{"formula": "TiAu4", "sg": "I4/m", "case": "+1.5% uniaxial strain along [100]", "xc": "GGA-PBEsol", "lowest optical phonon frequency at Γ (imaginary shown as negative) [cm-1]": 70.76}
{"formula": "calcium bismuth oxide (CaBi2O6)", "sg": "P-31m, No. 162", "case": "-1% biaxial strain in the (0001) plane", "xc": "r²SCAN", "lowest optical phonon frequency at Γ (imaginary shown as negative) [cm-1]": 73.51}
{"formula": "Ti3S2Se4", "sg": "P3m1", "xc": "r²SCAN+rVV10", "lowest optical phonon frequency at Γ (imaginary shown as negative) [cm-1]": 25.45}
{"formula": "HfTi3C3N", "sg": "Amm2, No. 38", "xc": "SevenNet-l3i5 (machine-learned potential)", "lowest optical phonon frequency at Γ (imaginary shown as negative) [cm-1]": 166.3}
{"formula": "chalcopyrite AgInS2", "sg": "I-42d", "case": "+1.5% shear strain between [100] and [001]", "xc": "GGA-PBEsol", "lowest optical phonon frequency at Γ (imaginary shown as negative) [cm-1]": 33.59}
{"formula": "Ruddlesden–Popper Ti2Sr3O7", "sg": "I4/mmm, No. 139", "case": "+2.25% shear strain between [100] and [001]", "experimental value": "unstrained Ti2Sr3O7 (I4/mmm): electronic permittivity = 4.7 (powder, infrared reflectivity fit)", "xc": "r²SCAN", "lowest optical phonon frequency at Γ (imaginary shown as negative) [cm-1]": 85.88, "mean high-frequency relative permittivity": 4.906, "directionally averaged long-wavelength refractive index": 2.215}
{"formula": "PbBrI", "sg": "R-3m, No. 166", "xc": "rVV10", "lowest optical phonon frequency at Γ (imaginary shown as negative) [cm-1]": 18.68}
{"formula": "molybdenum palladium silicide (Mo4PdSi5)", "sg": "P4/mmm, No. 123", "xc": "GGA-PBEsol", "lowest optical phonon frequency at Γ (imaginary shown as negative) [cm-1]": 28.54}
{"formula": "H5NBr2", "sg": "Imm2", "case": "at 6 GPa", "xc": "HSE06+D3", "lowest optical phonon frequency at Γ (imaginary shown as negative) [cm-1]": 97.11}
{"formula": "InAl2P2As", "sg": "I-4m2", "case": "-1.2% uniaxial strain along [110]", "xc": "r²SCAN", "lowest optical phonon frequency at Γ (imaginary shown as negative) [cm-1]": 82.94, "isotropic average of the lattice thermal conductivity tensor at 300 K [W m⁻¹ K⁻¹]": 31.39, "in-plane (⊥ c) lattice thermal conductivity at 300 K [W m⁻¹ K⁻¹]": 36.57, "κl,avg (300 K, no isotope scattering) [W m⁻¹ K⁻¹]": 31.48}
{"formula": "BeSiP2", "sg": "Pna21, No. 33", "xc": "HSE", "lowest optical phonon frequency at Γ (imaginary shown as negative) [cm-1]": 137.1}
{"formula": "Ca2SrBaSb2O", "sg": "I4mm, No. 107", "case": "-2.4% biaxial strain in the (001) plane", "xc": "SevenNet-0 (machine-learned potential)", "lowest optical phonon frequency at Γ (imaginary shown as negative) [cm-1]": 50.43}
{"formula": "strontium palladium arsenide (Sr3PdAs4)", "sg": "Immm, No. 71", "xc": "GGA-PBEsol", "lowest optical phonon frequency at Γ (imaginary shown as negative) [cm-1]": 53.27}
{"formula": "scandium zirconium oxide (ScZrO)", "sg": "P4/nmm, No. 129", "xc": "SevenNet-0 (machine-learned potential)", "lowest optical phonon frequency at Γ (imaginary shown as negative) [cm-1]": 97.05}
{"formula": "TlCuTe", "sg": "P4/nmm", "xc": "r²SCAN+rVV10", "lowest optical phonon frequency at Γ (imaginary shown as negative) [cm-1]": -33.29}
{"formula": "Ta-Al-Co compound Ta2AlCo5", "sg": "C222, No. 21", "case": "-1.2% uniaxial strain along [100]", "xc": "r²SCAN", "lowest optical phonon frequency at Γ (imaginary shown as negative) [cm-1]": 98.74}